RuIrP (ruthenium iridium phosphide) (space group F-43m, #216) by r²SCAN => volume 14.1 Å³ per atom
MnRuPt6 (space group Fm-3m) by r²SCAN => largest atomic moment 4.18 μB, magnetisation 0.00 T, size of the spin polarisation at Fermi level 0.0 %, lead of parallel spins over the best other order -51 meV per magnetic atom
TcClF3 (space group P-4c2) by r²SCAN => formation energy -2.00 eV per atom
Tl3LuI6 (thallium lutetium iodide) (space group C2, #5) by r²SCAN => net magnetic moment 0.00 μB per atom
Na4NbS2F3 (space group P3m1, #156) by HSE06+D3 => formation energy -2.33 eV per atom
Ag2PO3 (space group P-31m, #162) by HSE06 => computed band gap 2.57 eV
Na2NiN (sodium nickel nitride) (space group P-3m1, #164) by r²SCAN => computed band gap 0.00 eV
YMgScSe4 (yttrium magnesium scandium selenide) (space group Imma, #74) by r²SCAN => density 4.24 g/cm³, energy above competing phases 10 meV/atom, cohesive energy 4.75 eV/atom
Ca2Fe7O12 (calcium iron oxide) (space group C2/m, #12) by r2SCAN+U => density 4.43 g/cm³, energy above competing phases 79 meV/atom
KFeO2 (potassium monoferrite) (space group I-4, #82) by r2SCAN+U => largest atomic moment 3.71 μB, magnetisation 0.10 T, lead of parallel spins over the best other order -308 meV per magnetic atom [experiment: KFeO2 (Pbca): ordered moment = 3.91 μB (for Fe, neutron powder diffraction)]
CrTeO3F3 (space group R3, #146) by r2SCAN+U => bulk modulus 65 GPa
RaCd2As2 (radium cadmium arsenide) (space group P-3m1, #164) by HSEsol => net magnetic moment 0.00 μB per atom
Y4RhGa12 intermetallic (space group Im-3m, #229) by r²SCAN => density 6.86 g/cm³, energy above competing phases 14 meV/atom, cohesive energy 3.96 eV/atom, states at Fermi level 0.27 per eV per atom
Zr3Zn intermetallic (space group Pm-3m, #221) by r²SCAN => density 6.87 g/cm³, energy above competing phases 35 meV/atom, cohesive energy 4.76 eV/atom, states at Fermi level 0.72 per eV per atom
Sr2CrO3Br (space group P4/nmm, #129) by r2SCAN+U+rVV10 => computed least direct gap 2.50 eV
WMoTe4 (tungsten molybdenum telluride) (space group Pmma, #51) by r2SCAN+rVV10 => computed band gap 0.92 eV